Simulation summary

Calculations on EuZnSi (Immm) (+0.8% biaxial strain in the (100) plane) with DFT-PBEsol yield a unit-cell parameter a of 4.162 angstrom, a unit-cell edge length b of 7.344 angstrom, a c-axis lattice parameter of 8.167 angstrom, a ρ of 6.530 g/cm³, a mean nearest-neighbour distance of 2.654 angstrom and a smallest first-neighbour distance of europium of 3.162 angstrom.
With DFT-PBEsol, we obtain for K4HgCS (R3m) ((0001) biaxial strain, ε = +2%) a unit-cell parameter a of 5.480 angstrom, a c-axis lattice parameter of 24.86 angstrom, a ρ of 3.090 g/cm³, a mean nearest-neighbour distance of 2.703 angstrom, a smallest first-neighbour distance of mercury of 1.994 angstrom and a maximum distance from Hg to its first-shell neighbors of 1.994 angstrom.
With DFT-PBEsol, we obtain for Ag2CdMnCl6 (R3) a unit-cell parameter a of 6.599 angstrom, a c-axis lattice parameter of 17.75 angstrom, a ρ of 4.434 g/cm³ and a mean nearest-neighbour distance of 2.528 angstrom.
With DFT-r2SCAN, we obtain for NaBi2 (Fd-3m) a unit-cell parameter a of 9.361 angstrom, a ρ of 7.141 g/cm³ and a mean nearest-neighbour distance of 3.500 angstrom.
With PBE+U, we obtain for Gd2Mn12As7 (P-6) a unit-cell parameter a of 9.906 angstrom and a c-axis lattice parameter of 3.658 angstrom.
With DFT-PBE, we obtain for HfNiGe2Si2 (F222) a unit-cell parameter a of 5.024 angstrom, a unit-cell edge length b of 8.165 angstrom, a c-axis lattice parameter of 9.193 angstrom, a ρ of 7.726 g/cm³ and a mean nearest-neighbour distance of 2.685 angstrom.
Calculations on W2MoN3 (R3) ((0001) biaxial strain, ε = +0.8%) with DFT-PBEsol yield a unit-cell parameter a of 5.063 angstrom, a c-axis lattice parameter of 18.90 angstrom, a ρ of 12.01 g/cm³, a mean nearest-neighbour distance of 1.978 angstrom, a smallest first-neighbour distance of tungsten of 1.974 angstrom and a maximum distance from W to its first-shell neighbors of 2.067 angstrom.
Calculations on Hf3SnSe8 (P-3m1) ((0001) biaxial strain, ε = -0.8%) with PBE+D3(BJ) yield a unit-cell parameter a of 7.475 angstrom, a c-axis lattice parameter of 6.099 angstrom, a ρ of 7.235 g/cm³, a mean nearest-neighbour distance of 2.675 angstrom, a smallest first-neighbour distance of selenium of 2.668 angstrom and a maximum distance from Se to its first-shell neighbors of 2.726 angstrom.
With PBE+U, we obtain for EuNd2S4 (I-42d) a unit-cell parameter a of 8.673 angstrom and a c-axis lattice parameter of 8.652 angstrom.
Calculations on FeB-type TiSi (+1% uniaxial strain parallel to [010]) with DFT-PBEsol yield a unit-cell parameter a of 6.423 angstrom, a unit-cell edge length b of 3.659 angstrom, a c-axis lattice parameter of 4.958 angstrom, a ρ of 4.330 g/cm³, a mean nearest-neighbour distance of 2.473 angstrom and a smallest first-neighbour distance of silicon of 2.401 angstrom. When TiSi (Pnma) is measured, a = 6.55, b = 3.64, c = 4.99 Å (published cell of synthetic TiSi, on the paper's own axes). When unstrained TiSi (Pnma) is measured, the density is 4.32 g/cm³ (X-ray).
With DFT-PBEsol, we obtain for CaCd2P2 (P-3m1) a unit-cell parameter a of 4.246 angstrom, a c-axis lattice parameter of 6.928 angstrom, a ρ of 5.018 g/cm³ and a mean nearest-neighbour distance of 2.668 angstrom. Experiment gives CaCd2P2 (P-3m1) a = 4.277, c = 7.031 Å (diffraction) and a density of 4.87 g/cm³ (CaAl2Si2 type, X-ray density, X-ray diffraction).
Calculations on Sc3Ga2N5 (R-3m) with DFT-PBE yield a unit-cell parameter a of 3.142 angstrom, a c-axis lattice parameter of 38.04 angstrom, a ρ of 5.274 g/cm³ and a mean nearest-neighbour distance of 2.205 angstrom.